Calculations on Mn2P in P-62m with DFT-PBEsol yield an energy of formation of -0.59 eV per atom.

With DFT-PBEsol, we obtain for Li2FCl in P4/mmm (remark: doubtful) a hole mass (harmonic mean over directions) of 0.933 m_e.

With DFT-PBEsol, we obtain for ordered NaTa0.5Nb0.5O3 in R-3 a volume of 11.8 Å³ per atom.

With DFT-PBE, we obtain for Ti2N2O in Cmc21 (+1.5% uniaxial strain along [100], other dimensions held) (remark: doubtful: the k-points may have missed a band edge, or a crossing of bands) a mean electron mass of 0.97 electron masses.

Calculations on WSSe in P6_3mc (fixed ReSSe cell) with rev-vdW-DF2 yield a computed smallest direct gap of 1.810 eV. Measurements on WSSe (alloy, P63/mmc) find an optical gap of 1.77 eV (1 layer, micro-photoluminescence peak).

With GLLB-SC, we obtain for Al4Te2SeS in P3m1 (-1% uniaxial strain along [1-100]) a mean electron mass of 0.45 electron masses.

With DFT-PBEsol, we obtain for Ag4TeO5 in P-1 (+2% biaxial strain in the (010) plane) a lattice constant a of 6.138 Å, a lattice constant b of 6.223 Å, a lattice constant c of 8.606 Å, a density of 7.541 g/cm³, a mean distance to the nearest neighbour of 2.062 Å and a shortest distance from Ag to its first shell of neighbours of 2.079 Å.

Calculations on AsSbO4 in Pnna with DFT-r2SCAN yield a volume of 12.7 Å³ per atom. In experiments on AsSbO4 (P21/m), the volume is 14.65 Å³/atom (diffraction).

Calculations on Ge4STe3 in Pm with GLLB-SC (remark: doubtful) yield a mean electron mass of 0.20 electron masses.

With DFT-PBEsol, we obtain for NaAlH4 in P4_2/nmc (remark: doubtful) a lattice constant a of 4.976 Å.

Calculations on ordered MnSe0.25Te0.75 in Pmm2 with vdW-DF-cx yield a net moment of 0.00 μB per atom.

With WC, we obtain for V3Mn3Sn2 in Amm2 (+1.6% (001) biaxial strain) a computed band gap of 0.00 eV.

Calculations on ordered In0.2Ga0.8As in R3m with DFT-PBE yield an energy of formation of -0.31 eV per atom.

Calculations on Cd2SnSe2Te in P3m1 (at 6 GPa) with DFT-PBE yield a volume of 24.2 Å³ per atom.

With PET-MAD-S 1.6 (machine-learned potential), we obtain for ordered Sn0.5Ge0.5S in R-3m (remark: without LO-TO splitting) a top optical phonon of 224 cm⁻¹.

Calculations on In4PAs3 in R3m with GFN1-xTB (tight binding) yield a bulk modulus of 56 GPa.

Calculations on TaWMoN3 in P3m1 (ε_biax = +2% in the (0001) plane, all other strains zero) with DFT-r2SCAN yield a computed band gap of 0.00 eV.

Calculations on α-quartz SiO2 in P3221 with DFT (LDA) yield a mean electron mass of 0.49 electron masses. As measured, SiO2 (amorphous) has an electron mass of 0.5 m_e (film, tunnelling effective mass, thermally grown thin oxide, Fowler-Nordheim tunnelling).

Calculations on HYO2 in Pmn2_1 with HSE06@PBE yield a computed band gap of 6.47 eV.

With DFT-PBE, we obtain for δ-VN a density of 6.167 g/cm³, a mean distance to the nearest neighbour of 2.060 Å, a lattice constant a of 4.120 Å and a mean distance from the V site to its 6 nearest neighbours of 2.060 Å. In the lab, it shows a density of 6.101 g/cm³ (NaCl type, powder, 302 K, X-ray diffraction) and a = 4.13 Å (NaCl type).

Calculations on alpha2-Ti3Al (-2.25% (0001) biaxial strain) with EAM (force field) yield an energy relative to the unstrained cell of 14.30 meV/atom and a mean in-plane stress, positive in tension of -6.270 GPa.

Calculations on ordered MgS0.8Te0.2 in I4/m with PBE0@PBE yield a computed band gap of 3.68 eV.

Calculations on LaCuOSe in P4/nmm (-1.6% (001) biaxial strain) with DFT-PBEsol yield a lowest optical phonon at the zone centre (negative if imaginary) of 66.49 cm⁻¹, a mean electronic relative permittivity of 8.355 and a long-wavelength refractive index (mean over directions) of 2.890.

Calculations on BaSc2SnO6 in R32 with DFT-PBE yield an energy of formation of -2.64 eV per atom.